First-principles data

strontium orthosilicate (Sr2SiO4) in #11 was studied in DFT (PBEsol) (remark: without LO-TO splitting), where its highest Γ-point phonon frequency equals 898 cm^-1.

LaLi4In in Cmmm was studied in DFT (PBEsol) (remark: without LO-TO splitting), where its highest Γ-point phonon frequency equals 410 cm^-1.

WTa2Ru5 in Fmm2 was studied in DFT (PBEsol) (remark: without LO-TO splitting), where its highest Γ-point phonon frequency equals 249 cm^-1.

Within HSE06 hybrid DFT, TiV3C4 in Pmm2 (remark: without LO-TO splitting) is found to have a highest Γ-point phonon frequency of 735 cm^-1.

CoIn in #221 (on the lattice of RhIn) was studied in r2SCAN meta-GGA (remark: without LO-TO splitting), where its highest Γ-point phonon frequency equals 162 cm^-1.

Within PET-OMAD-S (machine-learned potential), CdPbP2 in #122 (remark: without LO-TO splitting) is found to have a highest Γ-point phonon frequency of 298 cm^-1.

Within HSE06 hybrid DFT, Cu4Sn in #87 (-0.8% biaxial strain in the (001) plane) (remark: without LO-TO splitting) is found to have a highest Γ-point phonon frequency of 193 cm^-1.

Within SevenNet-0 (machine-learned potential), KRbSe in #216 (remark: without LO-TO splitting) is found to have a highest Γ-point phonon frequency of 86 cm^-1.

Within r2SCAN meta-GGA, Mg4SSe2Te in #115 (remark: without LO-TO splitting) is found to have a highest Γ-point phonon frequency of 344 cm^-1.

Within MACE-MPA-0 (machine-learned potential), MoRu2Cu in #139 (remark: without LO-TO splitting) is found to have a highest Γ-point phonon frequency of 209 cm^-1.

Within DFT (PBEsol), antiperovskite Sr3PbO in #221 (+2% biaxial strain in the (110) plane) (remark: without LO-TO splitting) is found to have a highest Γ-point phonon frequency of 234 cm^-1.

Within EAM (force field), L12 ZrPt3 in #221 (remark: without LO-TO splitting) is found to have a highest Γ-point phonon frequency of 178 cm^-1.

Within HSE06 hybrid DFT, SrCaSn2N4 in P4mm (remark: without LO-TO splitting) is found to have a highest Γ-point phonon frequency of 718 cm^-1.

Cd2Zn2STe3 in #6 (on the lattice of Hg2Zn2STe3) was studied in DFT (PBEsol) (remark: without LO-TO splitting), where its highest Γ-point phonon frequency equals 246 cm^-1.

VNi in #11 (+0.8% uniaxial strain along [010]) was studied in DFT (PBEsol) (remark: without LO-TO splitting), where its highest Γ-point phonon frequency equals 298 cm^-1.

MgHfGa6 in P4/mmm was studied in MACE-MPA-0 (machine-learned potential) (remark: without LO-TO splitting), where its highest Γ-point phonon frequency equals 227 cm^-1.

In the lab, LiInS2 (Pna21) shows a highest zone-centre phonon of 400 cm⁻¹ (at room temperature, by infrared reflectivity, on a single crystal). LiInS2 in I4/mcm was studied in DFT (PBEsol) (remark: without LO-TO splitting), where its highest Γ-point phonon frequency equals 358 cm^-1.

LiYAuTl in #216 was studied in MACE-MPA-0 (machine-learned potential) (remark: without LO-TO splitting), where its highest Γ-point phonon frequency equals 300 cm^-1.

Within DFT (PBEsol), FrAu3S2 in #164 (remark: without LO-TO splitting) is found to have a highest Γ-point phonon frequency of 339 cm^-1.

ScInPbCl6 in P312 was studied in PET-OMat-S (machine-learned potential) (remark: without LO-TO splitting), where its highest Γ-point phonon frequency equals 257 cm^-1.

hexagonal yttrium disilicide was studied in vdW-DF-cx (remark: without LO-TO splitting), where its highest Γ-point phonon frequency equals 415 cm^-1.

Within DFT (PBEsol), InAl2SbAs2 in Cm (remark: without LO-TO splitting) is found to have a highest Γ-point phonon frequency of 348 cm^-1.

Rh2AgIn in #123 (on the lattice of Rh2ZnIn) was studied in r2SCAN meta-GGA (remark: without LO-TO splitting), where its highest Γ-point phonon frequency equals 232 cm^-1.

Within HSE06+D3, SiBr2Cl in C2/m (at 1 GPa) (remark: without LO-TO splitting) is found to have a highest Γ-point phonon frequency of 601 cm^-1.

Within DFT (PBEsol), ordered Mg0.75Hg0.25S in #65 (+1.8% shear strain between [100] and [010]) (remark: without LO-TO splitting) is found to have a highest Γ-point phonon frequency of 320 cm^-1.

Pt3Al in #225 was studied in PET-OMat-S (machine-learned potential) (remark: without LO-TO splitting), where its highest Γ-point phonon frequency equals 197 cm^-1.

Within HSE06 hybrid DFT, Ag2Al2SeS3 in #5 (remark: without LO-TO splitting) is found to have a highest Γ-point phonon frequency of 437 cm^-1.

CrNi5 in Cmmm was studied in MACE-MPA-0 (machine-learned potential) (remark: without LO-TO splitting), where its highest Γ-point phonon frequency equals 260 cm^-1.

VB3 in C2/m was studied in DFT (PBEsol) (remark: without LO-TO splitting), where its highest Γ-point phonon frequency equals 909 cm^-1.

Within DFT-LDA, CdZnGe2Sb4 in #82 (remark: without LO-TO splitting) is found to have a highest Γ-point phonon frequency of 224 cm^-1.

Within r2SCAN meta-GGA, CdSn2Se2Te in P3m1 (+1.5% biaxial strain in the (0001) plane) (remark: without LO-TO splitting) is found to have a highest Γ-point phonon frequency of 145 cm^-1.

Within r2SCAN meta-GGA, Al2PAs in R-3m (+1.6% biaxial strain in the (0001) plane) (remark: without LO-TO splitting) is found to have a highest Γ-point phonon frequency of 351 cm^-1.